DFT results

formula & space group & system & theory & cell volume per atom [Å^3/atom] & measured \\
\hline
Ga2AlN3 & F222 & - & HSE06 & 11.0 & - \\
C16H16N2S4 & P-1, #2 & pressure: 4 GPa & r²SCAN+D3(BJ) & 8.8 & - \\
LaLiF4 & P4/mmm, #123 & - & PET-MAD-S 1.6 (machine-learned potential) & 14.0 & - \\
PtNi2Si4 & R-3m & - & LDA & 13.3 & - \\
β-CuCNS & R3m, #160 & under uniaxial strain of +1.6% in the [11-20] direction & HSE06 & 18.1 & unstrained CuCNS (Pbca): volume 16.53 Å³/atom (diffraction) \\
Sn4S3Te & Cmmm, #65 & pressure: 2 GPa & PBEsol & 24.5 & - \\
K2Sn4SeS7 & P1 & +3% biaxial strain in the (010) plane & r2SCAN & 31.9 & - \\
MgHgPb2As4 & I-4 & -0.5% biaxial strain in the (001) plane & PBEsol & 29.3 & - \\